SrP3 (C2/m) | HSE | density 3.341 g/cm³ | mean distance to the nearest neighbour 2.409 Å | lattice constant a 11.39 Å | lattice constant b 7.527 Å | lattice constant c 4.555 Å | β of the conventional cell 113.3 ° [lab value: a = 9.199 Å (quoted crystal data, on the paper's own axes)]
Ca2Sc2O5 (P4/mmm) | r²SCAN | density 3.416 g/cm³ | mean distance to the nearest neighbour 2.146 Å | lattice constant a 4.002 Å | lattice constant c 7.588 Å | mean distance from the Ca site to its first shell of neighbours 2.784 Å